Compound	Symmetry	Case	expt.	Theory	Remark	Result
GdC2	I4/mmm	-	-	RPBE	-	spin moment at the Gd site 6.82 μB
Na2O2	P-62m	-	-	HSE06+D3	-	theoretical band-gap energy 4.18 eV
cubic GdPdBi	No. 216	-	-	HSE06+D3	in its own antiferromagnetic order	magnetic moment 0.00 Bohr magnetons per atom
monoclinic K2EuSiSe5	No. 14	-	volume = 28.44 Å³/atom (171 K, diffraction)	vdW-DF2	-	V/N 30.9 Å3/atom
TaCl4	C2/m	-	formation enthalpy = -705 kJ/mol (monoclinic, 298 K)	MACE-MPA-0 (a learned potential that was trained on PBE), at its own relaxed structure and not DFT's	in space group Immm	E_form -1.30 eV atom⁻¹
orthorhombic NaGe3P3	No. 26	-	volume = 22.51 Å³/atom (93 K, diffraction)	r²SCAN+D3	-	V/N 22.1 Å3/atom
A15 V3Ir	-	-	volume = 13.70 Å³/atom (diffraction)	vdW-DF3-opt2	-	V/N 13.4 Å3/atom
orthorhombic Li2Mo2O5(SeO3)2	No. 31	-	-	r²SCAN	-	V/N 13.1 Å3/atom
ZnBr2	I41/acd	-	formation enthalpy = -328.65 kJ/mol, or -1.1354 eV/atom (298.15 K)	vdW-DF3-opt2	-	E_form -0.87 eV atom⁻¹
CrAs	Pnma	-	-	B3LYP	-	incompressibility 91 GPa
AlSb	-	-	refractive index = 3.445 (at 1100 nm, 300 K, transmission and reflectance)	PBE+D3	of the electrons alone, at long wavelengths	index of refraction 3.41; optical anisotropy Δn 0.000
jalpaite (Ag3CuS2)	-	at the r²SCAN equilibrium geometry	band gap = 1.05 eV (jalpaite, 298 K, direct)	CAM-B3LYP	-	theoretical smallest direct band-gap energy E_g,dir 3.52 eV
YNiSb	F-43m	-	volume = 20.96 Å³/atom (diffraction)	r²SCAN+rVV10	-	V/N 20.9 Å3/atom
orthorhombic BaAg2SnS4	No. 23	-	-	r²SCAN	-	E_form -0.93 eV atom⁻¹
orthorhombic BiTaO4	No. 52	-	volume = 13.72 Å³/atom (diffraction)	HSEsol	-	V/N 13.5 Å3/atom
AgBiP2Se6	R-3	-	band gap = 1.6 eV (an indirect gap, at 20 K, by optical transmission, on a thin flake)	r²SCANh	-	theoretical band-gap energy 2.30 eV